First-principles data

compound & space group & case & theory & remark & result & measured \\
\hline
Fe$_2$PtNi & R-3m & - & PBEsol & - & mean Fermi velocity ⟨v$_F$⟩ 3.527 10⁵ m/s; maximum local spin moment 2.701 μB & - \\
Au & Im-3m & - & r2SCAN & - & volume per atom 18 Å^3/atom & Au (Fm-3m): volume = 16.88 Å³/atom (293 K, diffraction) \\
YScInN$_3$ & Cmmm & - & PBE & - & crystallographic density D$_x$ 6.095 g cm⁻³; ⟨d$_{NN}$⟩ 2.300 Å; cell parameter a 4.738 Å; unit-cell parameter b 14.15 Å; c lattice constant 4.726 Å & - \\
Pb2SnTiO6 & P4/mmm & - & PBEsol & - & calculated energy band gap 2.0 eV & - \\
Zr4CN3 & Pm-3m & - & PBEsol & - & bulk modulus K 262 GPa & - \\
W$_2$Mo$_2$S$_3$Se$_5$ & Pm & +2.4% biaxial strain in the (001) plane & GFN1-xTB (tight binding) & - & directionally averaged hole effective mass (harmonic mean) 0.950 m₀; strain energy 11.87 meV per atom; average in-plane normal stress (+ tensile, − compressive) 4.150 GPa & - \\
HfSnO$_4$ & R-3m & - & TPSS & - & directionally averaged hole effective mass (harmonic mean) 1.090 m₀ & - \\
Bi$_3$SbTe$_6$ & Pm & -2.4% uniaxial strain along [100] & r2SCAN+D3(BJ) & - & cell parameter a 7.384 Å; unit-cell parameter b 4.392 Å; c lattice constant 10.79 Å; crystallographic density D$_x$ 7.353 g cm⁻³; ⟨d$_{NN}$⟩ 3.048 Å; shortest Sb nearest-neighbour distance 2.941 Å & - \\
rock salt AgCl & - & on the lattice of AgBr & HSE06 & - & calculated smallest valence-to-conduction band gap at the same k-point 4.200 eV & unstrained AgCl (Fm-3m): smallest direct gap = 5.1 eV (roughly, at an unstated temperature, from the absorption edge) \\
LiMg$_2$Cd$_3$O$_8$ & R3m & on the lattice of LiMg2Mn3O8 & PBEsol & - & ⟨d$_{NN}$⟩ 1.855 Å; average Cd-site bond length (6 nearest neighbors) 2.085 Å & - \\
InAlSe$_3$ & Cm & - & PBE+D3(BJ) & doubtful & directionally averaged hole effective mass (harmonic mean) 0.606 m₀ & - \\
MgGeN$_2$ & R3m & - & GW (G0W0@PBE) & - & calculated energy band gap 1.3 eV & MgGeN2 (Pna21): band gap = 4.28 eV (film, optical transmittance) \\
MoP & I4$_1$md & - & CHGNet 0.3.0 (machine-learned potential) & - & volume per atom 15 Å^3/atom & MoP (P-6m2): volume = 14.35 Å³/atom (diffraction) \\
CdZn$_4$S$_5$ & R3m & - & PBEsol & - & calculated energy band gap 1.5 eV & CdZn4S5 (alloy, F-43m): band gap = 3.25 eV (film, 190 nm, optical absorption) \\
TiWC & P3m1 & - & MS2 & - & electronic DOS in a window of about ±0.2 eV centered on the Fermi energy 0.274 states/eV per atom; mean Fermi velocity ⟨v$_F$⟩ 2.247 10⁵ m/s & - \\
SrCaZr$_2$O$_6$ & I-42m & - & r2SCAN & - & cell parameter a 5.710 Å; c lattice constant 8.320 Å; crystallographic density D$_x$ 4.973 g cm⁻³; ⟨d$_{NN}$⟩ 2.179 Å & - \\